compound & space group & functional & volume [Å³/atom] & measured \\
\hline
Rh3Sn4 & I41/a & r2SCAN & 19.7 & - \\
KAlSn & P4/nmm & r2SCAN & 29.9 & - \\
KRhSeS & P3m1 & PBE & 22.1 & - \\
Cs2Te2 & Cmmm & r2SCAN+rVV10 & 44.2 & - \\
GeBrCl & Pmn21 & optB86b-vdW & 28.4 & - \\
Cs2MgI2Cl2 & I4/mmm & r2SCAN+rVV10 & 36.1 & - \\
SrUO4 & Cmmm & r2SCAN & 16.4 & - \\
Mg2IrH3 & I-42m & PBEsol & 11.0 & - \\
BiTaBrF7 & P1 & r2SCAN & 17.7 & - \\
SrIn3Ge & I4mm & r2SCAN & 27.7 & - \\
Ba2LaNbO6 & C2/m & HSE06 & 16.1 & volume = 16.10 Å³/atom (diffraction) \\
Cu2In3 & P-3m1 & r2SCAN & 19.2 & - \\